DFT results

crystal; space group; case; theory; result; experiment
MnTeO4; I41md; -; r2SCAN+U; "density ρ 5.81 g/cm3; DOS at the Fermi level 0.208 per eV per atom"; -
CsSn2I5; Cmmm; element: Cs; a learned potential, harmonic, on a structure that the potential relaxed and DFT didn't; "frequency of the softest zone-centre optic mode with a machine-learning interatomic potential (negative when imaginary) -60 1/cm; maximum phonon frequency at Γ from a machine-learned interatomic potential (no NAC) 113 1/cm; lowest vibrational wavenumber among modes that double the unit cell (machine-learned force field, negative when imaginary) -61 1/cm; frequency of the most unstable phonon mode with a machine-learned interatomic potential (negative, or 0 if all modes are stable) -61 1/cm; phonon ω_max (MLIP) 146 1/cm"; -
CrGeTe₃; R-3, #148; -; r2SCAN+rVV10; "density ρ 5.95 g/cm3; E_coh per atom 3.37 eV atom⁻¹"; density 6.091 g/cm³ (trigonal, 293 K, calculated from X-ray cell)
Cs₃FeS₃; P-62m, #189; -; r2SCAN; calculated direct gap Eg^dir 0.95 eV; -
Na₂EuScO₄; R-3m, #166; -; the free ion's multiplets; 300 K effective moment of the f-block ion in the free-ion limit 3.1 μB; -
Ba₃ZnS₄; P2₁/m, #11; -; r2SCAN; cell volume per atom 28.5 Å^3/atom; -
K₂MgIrO₆; Fm-3m, #225; -; PBE; heat of formation -1.32 eV atom⁻¹; -
KPbIO₆; P312, #149; -; r2SCAN+rVV10; heat of formation -0.90 eV atom⁻¹; -
NiAs-type CrSb; -; -; PBE; heat of formation 0.06 eV atom⁻¹; formation enthalpy -6 kJ/mol, or -0.031 eV per atom (give or take 0.028, at 298 K, by direct synthesis calorimetry)
CoBO₃; C2/c, #15; -; HSE06; "HSE06 bulk modulus 297 GPa; shear modulus (HSE06) 205 GPa; HSE06 Young's modulus 500 GPa"; -
Rb₂Pd₃Se₄; Fmmm, #69; -; PBE; calculated E_gap 0.86 eV; -
Nb2I5Br3; P1; -; r2SCAN+rVV10; "density ρ 5.17 g/cm3; energy relative to competing phases 21 meV/atom; E_coh per atom 3.27 eV atom⁻¹"; -
ThSbTe; P4/nmm, #129; -; r2SCAN+rVV10; magnetic moment 0.00 μB/atom; -
NaBa₂AsTe; P4/nmm, #129; -; HSE06; calculated direct gap Eg^dir 0.40 eV; -
Rb₂Ni₃As₄; Fmmm, #69; -; r2SCAN+rVV10; "density ρ 4.85 g/cm3; E_coh per atom 3.44 eV atom⁻¹; DOS at the Fermi level 0.51 per eV per atom"; -
ZnFeInO₄; R3m, #160; -; r2SCAN+U; calculated E_gap 1.94 eV; -